DFT results

At the DD-r2SCANH level, BaCd$_2$F$_6$ [Immm, orthorhombic] shows a calculated E$_g$ of 8.54 eV. According to r2SCAN meta-GGA, GeSiC [P$\bar{3}$m1, trigonal] has a calculated E$_g$ of 0.00 eV. According to DFT-LDA, Al$_2$InSe$_2$S$_2$ [Cm, monoclinic] has a calculated E$_g$ of 0.00 eV. According to HSE06 hybrid DFT, Cd$_2$Hg$_2$SeS$_2$Te [Pm, monoclinic] has a calculated E$_g$ of 0.58 eV. According to DD-PBE0, cotunnite-type barium hydride has a calculated E$_g$ of 4.39 eV. According to r2SCAN+rVV10, Ti$_4$MoS$_5$Se$_5$ [P3m1, trigonal] has a calculated E$_g$ of 0.00 eV. According to GW (G0W0@HSE06), Te2Se [R3m] (+2.4% biaxial strain in the (0001) plane, other dimensions held) has a calculated E$_g$ of 0.58 eV. At the DD-r2SCANH level, Ga$_2$AlBN$_4$ [P$\bar{4}$2m, tetragonal] ((001) plane strained biaxially by +0.75%) shows a calculated E$_g$ of 4.70 eV. According to r2SCAN meta-GGA, MgInAlSe$_4$ [I$\bar{4}$, tetragonal] ((110) plane strained biaxially by +1.5%) has a calculated E$_g$ of 2.30 eV. According to DFT (PBEsol), MgZn$_3$S$_4$ [Amm2, orthorhombic] has a calculated E$_g$ of 2.34 eV. In the lab, Zn0.75Mg0.25S (alloy, P63mc) shows a band gap of 3.95 eV (film, 300 K, optical transmission). According to HSE06 hybrid DFT, TiTa$_2$NbC$_4$ [Pmm2, orthorhombic] has a calculated E$_g$ of 0.00 eV. According to HISS, BaSr$_2$Cd [I4/mmm, tetragonal] (in the unit cell of BaSr$_2$Zn) has a calculated E$_g$ of 0.00 eV. At the HSE06 hybrid DFT level, RbNaMg2As2 [P4mm] shows a calculated E$_g$ of 1.45 eV. According to HSE03, NbGaF$_6$ [P312, trigonal] ((0001) plane strained biaxially by -0.8%) has a calculated E$_g$ of 3.83 eV. At the HSE12 level, HfCrC [P3m1, trigonal] shows a calculated E$_g$ of 0.00 eV. At the HSE06 hybrid DFT level, Ti4Co7Ni [P2/m] shows a calculated E$_g$ of 0.00 eV. At the LDA (VWN) level, Ga3BP3Sb [Amm2] shows a calculated E$_g$ of 0.74 eV. At the HSE06 hybrid DFT level, Ca$_2$Rh$_2$Hg [Immm, orthorhombic] shows a calculated E$_g$ of 0.00 eV. According to r2SCAN+SOC, Pb3S2I2 [C2/m] has a calculated E$_g$ of 1.22 eV. At the HISS level, silver aluminum sulfide (AgAlS$_2$) [P3m1, trigonal] ((0001) plane strained biaxially by -3%) shows a calculated E$_g$ of 3.15 eV. As measured, unstrained AgAlS2 (chalcopyrite, I-42d) has a band gap of 3.13 eV. At the MS2 level, BaSr$_2$CaPd [P4/mmm, tetragonal] shows a calculated E$_g$ of 0.00 eV. According to HSE06 hybrid DFT, Sc$_4$Au$_3$Tl [R$\bar{3}$m, rhombohedral] (external pressure of 3 GPa) has a calculated E$_g$ of 0.00 eV. At the HSE03 level, indium niobate (InNbO$_4$) [C2/m, monoclinic] shows a calculated E$_g$ of 5.12 eV. According to HSE06 hybrid DFT, BeZn$_2$CdSeTe$_3$ [Pm, monoclinic] (external pressure of 4 GPa) has a calculated E$_g$ of 1.92 eV.